Calculated properties

GeSi3O8 in Pmmm, at 5 GPa | GGA-PBEsol | electron effective mass: 0.44 m_e
CsCl-type LaHg in Pm-3m, ε_biax = -1.5% in the (001) plane | WC | density of states within about 0.2 eV of the Fermi level: 1.426 states/eV per atom | mean Fermi velocity: 3.225 10⁵ m/s
Ni1 Ru1 Si4 in R-3m, external pressure of 5 GPa | GGA-PBEsol | lattice constant a: 3.820 Å | lattice constant c: 19.25 Å | density: 5.571 g/cm³ | mean distance to the nearest neighbour: 2.328 Å | shortest distance from Si to its first shell of neighbours: 2.301 Å | longest distance from Si to its first shell of neighbours: 2.857 Å
C5 Mo2 Ta1 W2 in P3m1, P3m1-type order, 7% pairs of dissimilar atoms | r²SCAN | lattice constant a: 2.934 Å | lattice constant c: 14.20 Å | density: 12.56 g/cm³ | mean distance to the nearest neighbour: 2.194 Å
Ga1 In1 O6 Sc2 in R3, R3-type order, 23% pairs of dissimilar atoms | GGA-PBE | energy relative to the R3 order with 54% unlike pairs: -1.318 meV/atom
ScGaGeSiO7 in P1 | r2SCAN+D3(BJ)-ATM | hole mass (harmonic mean over directions): 2.990 m_e
CuS (cupric sulfide) in P42/mmc, +1% strain applied along the [110] axis | r²SCAN | density of states within about 0.2 eV of the Fermi level: 0.392 states/eV per atom | mean Fermi velocity: 6.241 10⁵ m/s
Al1 Ga3 P4 in Cm, +3% equibiaxial strain in (001), other strain components zero | MS2 | computed band gap: 1.63 eV
cubic CsHgCl3 in Pm-3m, +1.5% uniaxial strain along [110], other dimensions held | PBEsol+D3 | energy relative to the unstrained cell: 1.222 meV/atom | uniaxial stress, positive in tension: 0.871 GPa
vacancy-ordered double perovskite cesium hexaiodostannate(IV) | r²SCAN | volume: 46.1 Å³/atom [lab value: volume = 43.67 Å³/atom (293 K, diffraction)]
Mn1 O6 Rb1 V1 in Imma, ε_biax = +1.5% in the (100) plane | DFT-LDA | longest distance from Mn to its first shell of neighbours: 1.793 Å | strain normal to the (100) plane: -0.799 %
AlBN2 in Pmma, at 4.5 GPa | HSE06@PBE | computed smallest direct gap: 3.972 eV
rock-salt germanium(II) telluride | GGA-PBEsol | density: 6.502 g/cm³ | mean distance to the nearest neighbour: 2.946 Å | lattice constant a: 5.892 Å | mean distance from the Ge site to its 6 nearest neighbours: 2.946 Å [lab value: density = 6.14 g/cm³ (halite), a = 6.01 Å (β, rock-salt, high-temperature phase, stable above 630-700 K)]
Bi1 Fe2 Li3 O6 in C2/m | PBE+U | lattice constant a: 5.435 Å | lattice constant b: 9.690 Å | lattice constant c: 5.239 Å | β of the conventional cell: 105.6 °
Au3InGa2C3 in P-62m | PET-MAD-S 1.6 (machine-learned potential) (remark: without LO-TO splitting) | highest zone-center phonon: 650 cm-1
Fe7 Ni1 Pt8 in Cmmm, external pressure of 8 GPa | GGA-PBEsol | density of states within about 0.4 eV of the Fermi level: 0.885 states/eV per atom | spin polarisation near the Fermi level: -26.80 % | largest spin moment on one atom: 2.842 μB
Fe1 Ni1 in R-3m, -1% strain applied along the [11-20] axis | MEAM (force field) | volume: 11.4 Å³/atom [lab value: unstrained Fe1 Ni1 (P4/mmm): volume = 11.49 Å³/atom (diffraction)]
wurtzite boron nitride, ε_biax = +1.5% in the (0001) plane | GGA-PBEsol | strain normal to the (0001) plane: -0.164 %
kesterite-type CZGeSe, ε_biax = -0.75% in the (001) plane | GGA-PBEsol | energy relative to the unstrained cell: 0.662 meV/atom | mean in-plane stress, positive in tension: -0.616 GPa
α-elemental tin | GFN1-xTB (tight binding) | bulk modulus: 59 GPa [lab value: bulk modulus = 42.5 GPa (semiconducting form)]
Hf1 S4 Zr1 in C2/m | PBE+D3(BJ) | volume: 21.7 Å³/atom
Pt1 Se4 Ta1 in P2/m | LDA (VWN) | density of states within about 0.2 eV of the Fermi level: 0.546 states/eV per atom
K6IrCrF12 in R-3m, at 2 GPa | GGA-PBE | largest spin moment on one atom: 2.800 μB
Al1 La2 O6 Ru1 in Fm-3m | SCAN (remark: doubtful: it includes the strain energy of another functional's geometry) | formation energy: -3.04 eV/atom
Bi1 Li2 Nb1 O6 in R3 | optB88-vdW | volume: 12.0 Å³/atom
perovskite lanthanum scandium oxide, ε = +4.5% along [100], all other strain components zero | r²SCAN (remark: without LO-TO splitting) | highest zone-center phonon: 623 cm-1
Ag2 Al1 Co1 in R-3m | PET-OMat-S (machine-learned potential) | formation energy: 0.22 eV/atom
Hf1 O8 Zr3 in Pmmm, external pressure of 3 GPa | optB88-vdW | volume: 11.0 Å³/atom
Ag1 In1 Se4 Zn2 in Pm, ε_biax = -2.4% in the (001) plane | PET-MAD-S 1.6 (machine-learned potential) | volume: 24.8 Å³/atom
Mg3SeTe2 in Imm2, +0.75% biaxial strain in the (010) plane | r²SCAN (remark: without LO-TO splitting) | highest zone-center phonon: 282 cm-1
Al6 Nb1 W1 in P4/mmm | r²SCAN | density of states within about 0.2 eV of the Fermi level: 0.389 states/eV per atom
N2 Sc1 Y1 in P3m1 | GGA-PBEsol | static dielectric constant: 17.1